Simulation summary

orthorhombic AlZnON (No. 26) | HSE06 | formation enthalpy -1.58 eV/atom
orthorhombic Nb2Bi2CaO9 | r²SCAN | formation enthalpy -2.51 eV/atom
cubic Th31Ca (No. 221) | GGA-PBEsol | formation enthalpy 0.03 eV/atom
cubic W7NbTa24 (No. 225) | r²SCAN | formation enthalpy -0.03 eV/atom
triclinic In24PdAs7Se48 (No. 1) | r2SCAN+rVV10 | formation enthalpy -0.50 eV/atom
tetragonal Ir2Ba3O7 (No. 139) | r²SCAN | formation enthalpy -1.96 eV/atom
monoclinic WGa16Te8Se31 (No. 8) | HSEsol | formation enthalpy -0.43 eV/atom
trigonal Zn2CaSb2 (No. 164) | r2SCAN+rVV10 | formation enthalpy -0.55 eV/atom
monoclinic MgCu2SiSeS3 (No. 8) | r2SCAN+rVV10 | formation enthalpy -0.79 eV/atom
AuSbS (Pnma) | r²SCAN | formation enthalpy 0.01 eV/atom
monoclinic Sc8Se3S4 (No. 12) | r²SCAN | formation enthalpy -1.83 eV/atom
orthorhombic HgLa3O2 (No. 71) | r²SCAN | formation enthalpy -2.25 eV/atom
monoclinic CdAg4Ge2S7 (No. 9), spin polarization neglected | r2SCAN+rVV10 | formation enthalpy -0.36 eV/atom
CsCl-type YSb (Pm-3m), no spin | r²SCAN | formation enthalpy -0.94 eV/atom [observed: YSb (Fm-3m): formation enthalpy -249.3 kJ/mol (powder, high-temperature direct synthesis calorimetry)]
cubic AuCa (No. 221) | r²SCAN | formation enthalpy -0.81 eV/atom
orthorhombic Ti2ScO5 (No. 63) | r²SCAN | formation enthalpy -3.45 eV/atom
monoclinic U2C2Se (No. 15) | r2SCAN+rVV10 | formation enthalpy -0.81 eV/atom
monoclinic SiTeS (No. 14) | r²SCAN | formation enthalpy -0.41 eV/atom
Ra6VO8 (Fm-3m) | r²SCAN | formation enthalpy -2.50 eV/atom
B2 RuZr | r²SCAN | formation enthalpy -0.72 eV/atom [observed: formation enthalpy -137 kJ/mol (calorimetry)]
CsAsSe3 (P21/c) | r2SCAN+rVV10 | formation enthalpy -0.58 eV/atom
orthorhombic RhNiPr (No. 74) | r²SCAN | formation enthalpy -0.47 eV/atom
monoclinic In8Sc7LaSe16 (No. 12) | HSEsol | formation enthalpy -1.35 eV/atom
monoclinic Nb25Ba4O40 (No. 10) | r²SCAN | formation enthalpy -2.69 eV/atom